[r2SCAN+rVV10] Nb₂AsTe₂ (R3̄m): volume = 23.3 Å³/atom
[DFT (r2SCAN)] SrCaRu₂O₆ (Pmc2₁): volume = 11.8 Å³/atom
[r2SCAN+rVV10] lepidocrocite-type VO(OH) (Cmc2₁): volume = 9.1 Å³/atom
[DFT (r2SCAN)] Bi₂O(SO₄)Cl₂ (C2/c): volume = 17.5 Å³/atom
[r2SCAN+rVV10] B1 RbCl: volume = 35.1 Å³/atom; vs lab value: volume 35.63 Å³/atom (diffraction)
[DFT (PBEsol)] CsHSO₄ (P1): volume = 16.2 Å³/atom; vs lab value: CsHSO4 (P21/c): volume 16.31 Å³/atom (diffraction)
[DFT (r2SCAN)] Bi₂Ru₂O₇ (Fd3̄m): volume = 12.5 Å³/atom
[DFT (PBE)] LiSrAs (Pnma): volume = 23.5 Å³/atom; vs lab value: volume 23.13 Å³/atom (295 K, diffraction)